Calculated properties

Task: estimate the r²SCAN+rVV10 result for Pb₂FeSb (C2/m).
Answer: formation enthalpy 0.04 eV/atom

Q: What does DFT-r2SCAN give for cristobalite-type BPO4 (I-4)?
A: The formation enthalpy is -2.48 eV/atom.

When TiFeO3 (ilmenite, R-3) is measured, the formation enthalpy is -1231.9 kJ/mol, or -2.5537 eV/atom (298.15 K).
Q: What does r²SCAN+U give for TiFeO₃ (Cc)?
A: The formation enthalpy is -2.57 eV/atom.

Q: What does r²SCAN+rVV10 give for Zn₂IrSb (P4₁2₁2)?
A: The formation enthalpy is -0.20 eV/atom.

Task: estimate the r²SCAN+rVV10 result for ScAg₂Cl₇ (C2/m).
Answer: formation enthalpy -1.32 eV/atom

Q: What does r²SCAN+rVV10 give for Pd2SnBi2 (P21/m)?
A: The formation enthalpy is -0.32 eV/atom.

Task: estimate the r²SCAN+U result for MoSr₂O₄ (Cmce) (spin-restricted).
Answer: formation enthalpy -2.64 eV/atom

Experimentally, InSe (R3m) has a formation enthalpy of -118 kJ/mol (at 298 K).
Task: estimate the r²SCAN+rVV10 result for monoclinic InSe.
Answer: formation enthalpy -0.64 eV/atom

Task: estimate the DFT-r2SCAN result for TlVH (P2₁/m).
Answer: formation enthalpy 0.23 eV/atom

Q: What does r²SCAN+rVV10 give for HC(NH₂)₂FeS₂ (P1̄)?
A: The formation enthalpy is -0.34 eV/atom.

Task: estimate the r²SCAN+U result for MoHfO₄ (P2₁/c).
Answer: formation enthalpy -2.92 eV/atom

Q: What does r²SCAN+rVV10 give for MoNi₂S₅ (P6̄m2)?
A: The formation enthalpy is -0.56 eV/atom.